First-principles data

With PBEsol, we obtain for LaCuS2 (P3m1) (at 1 GPa) (remark: without LO-TO splitting) a maximum zone-center phonon frequency (no LO-TO splitting) of 333 1/cm.
Calculations on Mg4SnSe5 (Immm) with r2SCAN (remark: without LO-TO splitting) yield a maximum zone-center phonon frequency (no LO-TO splitting) of 283 1/cm.
With MACE-MPA-0 (machine-learned potential), we obtain for EuIrCuZn (R3m) (remark: without LO-TO splitting) a maximum zone-center phonon frequency (no LO-TO splitting) of 224 1/cm.
Calculations on SrAlAuS3 (Cmcm) with MACE-MPA-0 (machine-learned potential) (remark: without LO-TO splitting) yield a maximum zone-center phonon frequency (no LO-TO splitting) of 373 1/cm.
With PBEsol, we obtain for Ga3AlP2Sb2 (R3m) (remark: without LO-TO splitting) a maximum zone-center phonon frequency (no LO-TO splitting) of 427 1/cm.
With r2SCAN, we obtain for MgIrCuAl (F-43m) (remark: without LO-TO splitting) a maximum zone-center phonon frequency (no LO-TO splitting) of 341 1/cm.
With PBEsol, we obtain for WC-type NbN (-3% strain along the [11-20] axis, no transverse cell relaxation) (remark: without LO-TO splitting) a maximum zone-center phonon frequency (no LO-TO splitting) of 574 1/cm.
With PBEsol, we obtain for Ba4N2HBr (R-3m) (remark: without LO-TO splitting) a maximum zone-center phonon frequency (no LO-TO splitting) of 717 1/cm.
Calculations on chalcopyrite ZnSnN2 (under biaxial strain of +0.5% in the (001) plane) with HSE06 (remark: without LO-TO splitting) yield a maximum zone-center phonon frequency (no LO-TO splitting) of 683 1/cm.
Calculations on TaRu3In2 (P4/mmm) with PET-MAD-S 1.6 (machine-learned potential) (remark: without LO-TO splitting) yield a maximum zone-center phonon frequency (no LO-TO splitting) of 235 1/cm.
Calculations on WPt8 (I4/mmm) with r2SCAN (remark: without LO-TO splitting) yield a maximum zone-center phonon frequency (no LO-TO splitting) of 181 1/cm.
Calculations on NaSrAlH6 (F-43m) (sheared by +1.5% between the [001] and [110] axes) with r2SCAN (remark: without LO-TO splitting) yield a maximum zone-center phonon frequency (no LO-TO splitting) of 1585 1/cm.
Calculations on Ga2SeTe2 (Imm2) (under biaxial strain of +3% in the (001) plane) with PBEsol (remark: without LO-TO splitting) yield a maximum zone-center phonon frequency (no LO-TO splitting) of 253 1/cm.
Calculations on Al4SiGe3P4 (Cm) (under biaxial strain of -2% in the (001) plane) with r2SCAN (remark: without LO-TO splitting) yield a maximum zone-center phonon frequency (no LO-TO splitting) of 461 1/cm.
Calculations on Cu2CdSnSSe3 (Cm) (uniaxially strained by +1% along [010]) with PBEsol (remark: without LO-TO splitting) yield a maximum zone-center phonon frequency (no LO-TO splitting) of 305 1/cm.
With r2SCAN, we obtain for MgCN2 (Pnma) (at 1.5 GPa) (remark: without LO-TO splitting) a maximum zone-center phonon frequency (no LO-TO splitting) of 2180 1/cm.
With PBEsol, we obtain for Nb2Pt (I4/mcm) (+0.8% biaxial strain in the (001) plane) (remark: without LO-TO splitting) a maximum zone-center phonon frequency (no LO-TO splitting) of 270 1/cm.
With HSE06, we obtain for Zr3ScAu4 (I4mm) (remark: without LO-TO splitting) a maximum zone-center phonon frequency (no LO-TO splitting) of 236 1/cm.
With HSE06, we obtain for Na2YInO4 (P2/m) (remark: without LO-TO splitting) a maximum zone-center phonon frequency (no LO-TO splitting) of 531 1/cm.
Calculations on TaVGa (Imma) (under biaxial strain of +1% in the (100) plane) with r2SCAN (remark: without LO-TO splitting) yield a maximum zone-center phonon frequency (no LO-TO splitting) of 394 1/cm.
With rVV10, we obtain for Mo2S2SeTe (Cm) (remark: without LO-TO splitting) a maximum zone-center phonon frequency (no LO-TO splitting) of 402 1/cm.
Calculations on AcF2I (P-3m1) (-2.4% uniaxial strain along [1-100], other dimensions held) with r2SCAN+D3(BJ) (remark: without LO-TO splitting) yield a maximum zone-center phonon frequency (no LO-TO splitting) of 353 1/cm.
Calculations on InSe (C2/m) (under biaxial strain of -0.75% in the (100) plane) with rVV10 (remark: doubtful: it relaxed to a cell whose proportions differ from the given one's by over 8%; without LO-TO splitting) yield a maximum zone-center phonon frequency (no LO-TO splitting) of 201 1/cm. As measured, unstrained InSe (gamma (layered), R3m) has a highest zone-centre phonon of 227 cm⁻¹ (Raman).
Calculations on CrMn2Ni (Fm-3m) (+3.6% biaxial strain in the (001) plane, other dimensions held) with optPBE-vdW (remark: doubtful; without LO-TO splitting) yield a maximum zone-center phonon frequency (no LO-TO splitting) of 222 1/cm.